C6H16Cl2N2Pd (Cc): calculated and measured properties

Volume. Calculations give 9.21 Å³/atom with r2SCAN+rVV10. Measurements give 9.48 Å³/atom (100 K, diffraction).